Computed values

According to HSE06, BiOF in R-3m, rhombohedral (at a pressure of 9 GPa) has a computed lowest direct band-gap energy E_dir of 4.476 eV. In experiments on BiOF (P4/nmm) at ambient pressure, the band gap is 3.4 eV.

At the vdW-DF-C09 level, InGa3PSb3 in Pmm2, orthorhombic shows a mean density of states in a window of roughly ±0.2 eV centred on E_F of 0.026 states/eV per atom.

According to HSE06, RhC6N6H3 in P-31m, trigonal has a computed bandgap energy of 7.10 eV.

According to r²SCAN+SOC, LaRuIrAsP in Imm2, orthorhombic has a mean density of states in a window of roughly ±0.4 eV centred on E_F of 0.471 states/eV per atom and an energy difference ΔE with respect to the C2221 ordered configuration of -5.346 meV atom⁻¹.

At the PBEsol level, Ag2Bi2ZrO4Se2 in I4/mmm, tetragonal (ε_biax = -1.5% in the (001) plane) shows a volume of 15.9 Å3/atom.

At the HSE06+D3(BJ) level, NbPtSSe3 in P3m1, trigonal shows a volume of 19.8 Å3/atom.

At the r2SCAN level, Hf6C2B in P-31m, trigonal (P-31m ordering, 33% unlike pairs) shows a mean density of states in a window of roughly ±0.4 eV centred on E_F of 0.664 states/eV per atom and an E − E(P-31m order, 67% unlike pairs) of 17.81 meV atom⁻¹.

According to LDA, Ir2CoPt in P4mm, tetragonal (AFM ↑↓↑↓) (remark: doubtful) has a total energy relative to the calculation initialised with parallel magnetic moments of 67.53 meV per Co atom.

At the r²SCAN+SOC level, HfCoGa2 in Cmcm, orthorhombic (ε_biax = +1% in the (100) plane) shows a computed bandgap energy of 0.00 eV.

At the MS1 level, NbIrSi in Pnma shows a volume of 14.7 Å3/atom. In the lab, it shows a volume of 14.76 Å³/atom (diffraction).

According to vdW-DF-cx, ScMn2 in Fd-3m, cubic has a volume of 13.4 Å3/atom.

According to PBEsol, FeCo7 in Fm-3m, cubic (ε_biax = -2% in the (001) plane) has a mean density of states in a window of roughly ±0.2 eV centred on E_F of 1.085 states/eV per atom, a degree of spin polarisation around E_F of -63.47 %, a maximum spin magnetic moment on a single atom of 2.454 μB, a magnetocrystalline anisotropy energy E_MCA (positive favors an easy axis) of 0.001 meV atom⁻¹, a MAE per unit volume (positive for easy-axis anisotropy) of 0.021 MJ/m³ and an orbital contribution to the magnetic moment of the most magnetic element of 0.047 μB.

According to RPA@PBEsol, Fe3Ir in Immm (remark: doubtful: it includes the strain energy of another functional's geometry) has an E_form of -0.13 eV per atom.

According to PET-OMAD-S (machine-learned potential), CaZnGe in P6_3/mmc, hexagonal has a volume of 20.9 Å3/atom.

According to PBEsol, PdNi2InSb in P3m1, trigonal ((0001) in-plane biaxial strain of +3%, no out-of-plane cell relaxation) has a mean density of states in a window of roughly ±0.2 eV centred on E_F of 0.570 states/eV per atom, an E_strain of 29.24 meV atom⁻¹ and a mean in-plane normal stress in the tension-positive convention of 8.923 GPa.

According to HSE06, AgCd2AlSe4 in Cm, monoclinic (uniaxially strained by +3% along [100]) has a d_max from Cd to its first coordination shell of 2.761 Å and an average lateral strain of -1.000 %.

According to PBEsol+DMFT, Rh3Ni in R-3m, rhombohedral (with the lattice vectors of Co3Ni) has a maximum long-time d-shell magnetic moment in the paramagnetic phase of 0.152 μB, a max. d-shell μ_inst of 1.265 μB and a quasi-particle mass in units of the bare band mass of 1.313.

At the PBEsol level, Sc2AsSe in Pmmn, orthorhombic shows a Debye temperature (elastic) of 407.4 K.

According to PET-OMAD-S (machine-learned potential), PbSn2MgTe4 in Pmm2, orthorhombic has a VRH shear modulus G of 22.72 GPa, an E_VRH of 57.91 GPa, a polycrystalline Poisson's ratio ν (Hill average) of 0.274, a longitudinal sound velocity v_l (polycrystalline) of 3.311 km/s, a polycrystalline transverse sound velocity of 1.847 km/s and a Debye temperature (elastic) of 195.9 K.

At the PBEsol level, VAu6Zn in P4/mmm, tetragonal shows a mean density of states in a window of roughly ±0.4 eV centred on E_F of 0.632 states/eV per atom and a maximum spin magnetic moment on a single atom of 2.310 μB.

According to PBEsol+DMFT, FePdS2 in P-6m2 (-1% uniaxial strain along [0001]) has a maximum long-time d-shell magnetic moment in the paramagnetic phase of 0.590 μB, a max. d-shell μ_inst of 1.773 μB and a quasi-particle mass in units of the bare band mass of 1.558.

At the r2SCAN level, Rh2Ni4In7Sn in Pm, monoclinic shows a density of 8.543 g/cc, a mean nearest-neighbour distance of 2.581 Å, a unit-cell edge length a of 7.398 Å, a lattice parameter b of 4.261 Å, a c-axis lattice parameter of 8.758 Å and a β (conventional cell) of 106.3 degrees.

According to HSE06, Lu2Fe2O3Se2 in I4/mmm (on the lattice of Pr2Fe2O3Se2) has a maximum spin magnetic moment on a single atom of 3.292 μB.

At the PBEsol+DMFT level, Fe4Co3PdB4 in Amm2, orthorhombic shows a maximum long-time d-shell magnetic moment in the paramagnetic phase of 1.337 μB, a max. d-shell μ_inst of 2.146 μB and a quasi-particle mass in units of the bare band mass of 2.416.